How well do first-principles methods describe YMn4Al8 (I4/mmm)?

Lattice constant c: experiment: 5.09 Å (CeMn4Al8 type); 5.12 Å (tetragonal I4/mmm, powder XRD) | calculated: GGA-PBE 5.031 Å; r²SCAN 4.878 Å
Lattice constant a: experiment: 8.86 Å (tetragonal I4/mmm, powder XRD) | calculated: GGA-PBE 8.833 Å; r²SCAN 8.752 Å